First-principles data

Crystal & Symmetry & Case & Method & Result & experiment \\
\hline
Nb₂GaC MAX phase & P6₃/mmc & Hf_{Nb}, 1 of 16 replaced & r²SCAN & density of electronic states g(E) within roughly 0.4 eV on either side of the Fermi level 0.383 states/eV per atom & - \\
TaTi2Sn2Se10 & P3m1 & As substituting for Se (site 9 of 10), 1 in 30 & rVV10 & density of electronic states g(E) within roughly 0.4 eV on either side of the Fermi level 0.448 states/eV per atom & - \\
tetragonal Cr₈Ru & I4/mmm & neutral V_{Cr} (14-fold site), simulation box of 27 atoms & GGA-PBEsol & density of electronic states g(E) within roughly 0.4 eV on either side of the Fermi level 0.920 states/eV per atom & - \\
tetragonal Mn₄Co₅Ni & P4/mmm & neutral Ni_{Mn} (14-fold site), simulation box of 40 atoms & BEEF-vdW & density of electronic states g(E) within roughly 0.4 eV on either side of the Fermi level 1.145 states/eV per atom; spin polarization around the Fermi energy 1.65 %; total magnetization of the cell 76.17 Bohr magnetons; largest atomic spin magnetic moment 3.042 Bohr magnetons & - \\
Pt3NiAl4 & P4/mmm & - & r2SCAN+rVV10 & density of electronic states g(E) within roughly 0.4 eV on either side of the Fermi level 0.368 states/eV per atom & - \\
Sc10Ga3Sb3 & P-62m & neutral Sb interstitial, 32-atom cell & HSE & density of electronic states g(E) within roughly 0.4 eV on either side of the Fermi level 0.566 states/eV per atom & - \\
tetragonal TiMoCu & P4/nmm & - & HISS & density of electronic states g(E) within roughly 0.4 eV on either side of the Fermi level 0.375 states/eV per atom & - \\
monoclinic Si₅C & P2/m & - & HSEsol & density of electronic states g(E) within roughly 0.4 eV on either side of the Fermi level 0.055 states/eV per atom & - \\
cubic Ni₂Zn₃Ge & Fd-3m & Mn_{Ni}, 1 of 8 replaced & r²SCAN & density of electronic states g(E) within roughly 0.4 eV on either side of the Fermi level 0.312 states/eV per atom; spin polarization around the Fermi energy -5.44 %; total magnetization of the cell 3.637 Bohr magnetons; largest atomic spin magnetic moment 3.239 Bohr magnetons & - \\
AlB2-type CrB₂ & P6/mmm & - & HSE12s & density of electronic states g(E) within roughly 0.4 eV on either side of the Fermi level 0.174 states/eV per atom; spin polarization around the Fermi energy 1.38 %; largest atomic spin magnetic moment 2.670 Bohr magnetons & ordered moment = 0.5 μB (hexagonal C32 (AlB2-type), single crystal, for Cr, neutron scattering) \\
trigonal Ti₃S₄Se₂ & P3m1 & neutral V_{S} (site 4 of 4), simulation box of 36 atoms & HSEsol & density of electronic states g(E) within roughly 0.4 eV on either side of the Fermi level 0.248 states/eV per atom & - \\
cubic CoAlSi & F-43m & Cu_{Co}, 1 of 8 replaced & HSE & density of electronic states g(E) within roughly 0.4 eV on either side of the Fermi level 0.443 states/eV per atom & - \\
hexagonal LaGa₃ & P6₃/mmc & neutral V_{La}, simulation box of 24 atoms & r²SCAN & density of electronic states g(E) within roughly 0.4 eV on either side of the Fermi level 0.395 states/eV per atom & - \\
Sc3TiN4 & Pm-3m & - & r²SCAN & density of electronic states g(E) within roughly 0.4 eV on either side of the Fermi level 0.168 states/eV per atom & - \\
triclinic BaMg₃Ga₂ & P-1 & - & AM05 & density of electronic states g(E) within roughly 0.4 eV on either side of the Fermi level 0.471 states/eV per atom & - \\
Fe4CoNi11 & P4/mmm & Cu substituting for Fe (site 3 of 3), 25% Cu & r²SCAN & density of electronic states g(E) within roughly 0.4 eV on either side of the Fermi level 0.632 states/eV per atom; spin polarization around the Fermi energy -55.13 %; total magnetization of the cell 18.73 Bohr magnetons; largest atomic spin magnetic moment 3.128 Bohr magnetons & - \\